[DFT-PBEsol] chalcopyrite AgGaS2 in I-42d, +1.2% uniaxial strain along [110]: volume = 21.0 Å³/atom; vs lab value: unstrained AgGaS2 (I-42d): volume 21.15 Å³/atom (diffraction)
[HSE06+D3(BJ)] hexagonal TlGaSSe in P63mc, #186: volume = 24.4 Å³/atom
[rev-vdW-DF2] tetragonal MgB2GeN4 in I-42m, #121, -1.2% [100] uniaxial strain: volume = 8.6 Å³/atom
[DFT-PBEsol] monoclinic Zr5ScC3 in Cm, #8: volume = 16.8 Å³/atom
[optB88-vdW] CaLiScIn in F-43m: volume = 24.7 Å³/atom
[PET-MAD-S 1.6 (machine-learned potential)] monoclinic MgV2O6 (magnesium metavanadate) in C2/m, #12, under an applied pressure of 16 GPa: volume = 9.8 Å³/atom; vs lab value: MgV2O6 (C2/m) at ambient pressure: volume 11.28 Å³/atom (diffraction)
[DFT (LDA)] orthorhombic YAl2B2N5 in Imm2, #44: volume = 9.2 Å³/atom
[MACE-MPA-0 (machine-learned potential)] RuNiCuAl3 in P4mm: volume = 13.0 Å³/atom